Calculated properties

[LDA] PtLaSb (P6₃mc): cell volume per atom = 24.0 A^3/atom
[rVV10] Li2TeSeO6F2 (Cm): cell volume per atom = 14.2 A^3/atom
[HSEsol] ZnAuSc₂Si₂ (P6̄m2): cell volume per atom = 16.9 A^3/atom
[PBEsol] wolframite-type InVO4 (P2/c), -3% biaxial strain in the (001) plane: cell volume per atom = 10.6 A^3/atom; vs measured: unstrained InVO4 (Cmcm): volume = 13.53 Å³/atom (diffraction)
[PET-MAD-S 1.6 (machine-learned potential)] TlK₃F₄ (Pm3̄m): cell volume per atom = 19.7 A^3/atom
[HSE12] PdNi2Al (P4/mmm), at 5 GPa (remark: doubtful: the cell isn't fully relaxed): cell volume per atom = 12.4 A^3/atom
[SevenNet-0 (machine-learned potential)] wurtzite SiGe (P63mc), at 6 GPa: cell volume per atom = 20.7 A^3/atom
[r²SCAN] Ga3PNSb (Cm): cell volume per atom = 19.5 A^3/atom